DFT results

Formula & Symmetry & System & Functional & Remark & Result & experiment \\
\hline
CsCaSbBr6 & P312 & (11-20) surface, 7.3 Å film & HISS & - & calculated energy gap 4.20 eV & - \\
(110) BaCa8Sr4 surface & C2/m & 15.5 Å thick layer & DFT-HSE06 & - & DOS within ~0.2 eV of EF 0.975 states/eV per atom & - \\
Al2C & P63/mmc & Zn replacing Al (ZnAl), 1 in every 36 substituted & DFT-PBEsol & - & substitutional energy 1.20 eV & - \\
Pd4Si & - & (101) film, about 9 Å thick, with platinum in place of the outermost palladium & DFT-PBEsol & - & work function Φ 5.20 eV & - \\
(110) AsBiGa2 surface & I-42d & 6.4 Å thick layer & DFT-r2SCAN & doubtful: the gap is so narrow that the bands may be crossed or inverted & calculated minimum vertical band gap 0.495 eV & - \\
SrZnO2 (strontium zinc oxide) & R-3m & N replacing O (NO), 1 in every 14 substituted & DFT-r2SCAN & - & lattice parameter a 3.824 angstrom; c 18.02 angstrom; ⟨dNN⟩ at the dopant site 1.782 angstrom; change in cell volume per atom 0.680 % & - \\
(101) Nb5Se4 surface & I4/m & 9.7 Å thick layer & SG4 & - & work function Φ 3.69 eV & - \\
Ti5Mo3 & Pmm2 & Ta substituting for Ti (site 1 of 4), 1 in 20 & DFT-r2SCAN & - & lattice parameter a 3.177 angstrom; lattice parameter b 6.361 angstrom; c 6.476 angstrom; average distance from the dopant site to its 14 nearest neighbors 2.989 angstrom; change in cell volume per atom 0.064 % & - \\
Ta2MnRu3 & P4/mmm & - & DFT-PBEsol & - & net magnetic moment μ 0.73 Bohr magnetons per atom & - \\
Mg2Pb2Se2SnTe3 & Imm2 & - & DFT-PBEsol & - & volume 28.1 Å^3/atom & - \\
AlCTaTi & P-6m2 & - & DFT-PBEsol & - & DOS within ~0.4 eV of EF 0.337 states/eV per atom & - \\
KSe3Tl & Cmc21 & - & DFT-PBEsol & - & softest optical mode frequency at q = 0 (negative if unstable) 26.83 cm-1 & - \\
(100) Fe7Si surface & I4/mmm & 5.9 Å thick layer & DFT-PBEsol & - & DOS within ~0.2 eV of EF 1.000 states/eV per atom; spin polarization near the Fermi level -22.97 %; highest spin magnetic moment among all atomic sites 2.554 μB & - \\
SSb2Te2 & P2/m & sheet, 2-layer & PET-OMAD-S+D3(BJ) (machine-learned potential) & - & cleaving energy 0.72 J m⁻² & - \\
PbO & Pnma & sheet, 2 layers & DFT-HSE06 & - & calculated energy gap 2.97 eV & bulk PbO (phase not stated): band gap = 2.0 eV (indirect) \\
Ag5Cu & P-3m1 & Pt replacing Cu (PtCu), 1 in every 4 substituted & r²SCAN+rVV10 & - & DOS within ~0.4 eV of EF 0.254 states/eV per atom & - \\
AgCdLiSe4Si & I-4 & - & DFT-r2SCAN & - & electron band mass 0.19 m_e & - \\
BiMg2Pd & P4/mmm & Ag replacing Mg (AgMg), 1 in every 16 substituted & DFT-HSE06 & - & DOS within ~0.4 eV of EF 0.295 states/eV per atom & - \\
AcOBr (actinium oxybromide) & P4/nmm & - & DFT-r2SCAN & - & volume 23.5 Å^3/atom & volume = 22.62 Å³/atom (diffraction) \\
(11-20) AuIn2Ni surface & P-3m1 & 4.2 Å thick layer & DFT-r2SCAN & - & calculated energy gap 0.00 eV & - \\
Ca2CuGe2 & C2/m & Ta substituting for Ca (11-fold site), 1 in 12 & DFT-r2SCAN & - & substitutional energy 2.45 eV & - \\
BrCl5Rb2V & I4mm & neutral interstitial vanadium, 36 atoms/cell & r²SCAN+D3(BJ) & doubtful: the run may have ended in a false, metastable or unconverged electronic or spin state & DOS within ~0.4 eV of EF 0.363 states/eV per atom; highest spin magnetic moment among all atomic sites 2.152 μB & - \\
Bi2Se3 (bismuth triselenide) & R-3c & (0001) slab, 13.0 Å thick layer & DFT-HSE06 & - & ionisation energy 5.10 eV & - \\
FeHgPd6 & P4/mmm & - & DFT-PBEsol & - & net magnetic moment μ 0.53 Bohr magnetons per atom & - \\